Simulation summary

DFT (PBEsol) predicts that Sr2Ge3Se8 (C2/m, No. 12) has a mean atomic volume of 26.4 Å^3/atom.
SevenNet-l3i5 (machine-learned potential) predicts that SnNiPt3Co3 (Amm2, No. 38) has a mean atomic volume of 14.1 Å^3/atom.
SevenNet-0 (machine-learned potential) gives Fe2SmBaO5 (P4/mmm, No. 123) a mean atomic volume of 13.8 Å^3/atom.
PBEsol+D3(BJ) gives Ga3AlPAs3 (Pmm2) (-3% uniaxial strain along [100]) a mean atomic volume of 21.5 Å^3/atom.
DFT (r2SCAN) gives VAuF6 (R-3, No. 148) a mean atomic volume of 13.7 Å^3/atom.
As measured, unstrained GeSe (Pnma) has a volume of 22.91 Å³/atom (diffraction). rev-vdW-DF2 predicts that alpha-GeSe (Pnma) (+3% biaxial strain in the (001) plane) has a mean atomic volume of 24.1 Å^3/atom.
BEEF-vdW gives Sn4LaSr (P2/m, No. 10) (remark: doubtful: it relaxed to a cell whose proportions differ from the given one's by over 8%) a mean atomic volume of 32.9 Å^3/atom.
In experiments on Ag3VO4 (C2/c), the volume is 14.58 Å³/atom (100 K, diffraction). DFT (PBEsol) gives Ag3VO4 (Imm2) a mean atomic volume of 15.5 Å^3/atom.
PET-OMAD-S (machine-learned potential) gives Ba4Co4SiGe3 (I4mm) (+0.5% biaxial strain in the (001) plane) a mean atomic volume of 26.4 Å^3/atom.
MACE-MPA-0 (machine-learned potential) gives Ga2Fe3Cr3 (Pmmm, No. 47) a mean atomic volume of 12.5 Å^3/atom.
BEEF-vdW predicts that SrAs4O6Br2 (I4/mmm, No. 139) has a mean atomic volume of 17.4 Å^3/atom.
When unstrained Ga2BaB2O7 (Cmcm) is measured, the volume is 12.36 Å³/atom (diffraction). DFT (r2SCAN) gives Ga2BaB2O7 (Cmcm, No. 63) (biaxially strained by -1.5% in the (001) plane) a mean atomic volume of 12.2 Å^3/atom.
hybrid DFT (HSE06) gives Sn4Ru (P3121, No. 152) a mean atomic volume of 22.8 Å^3/atom.
HSE06+D3 predicts that C4Br4S3 (P-1, No. 2) has a mean atomic volume of 25.1 Å^3/atom.
optB88-vdW predicts that Al2GeSe (I-42d, No. 122) (biaxially strained by -2.4% in the (001) plane) has a mean atomic volume of 24.3 Å^3/atom.
DFT (r2SCAN) predicts that Sn4Ni4Y3 (Immm, No. 71) has a mean atomic volume of 19.6 Å^3/atom.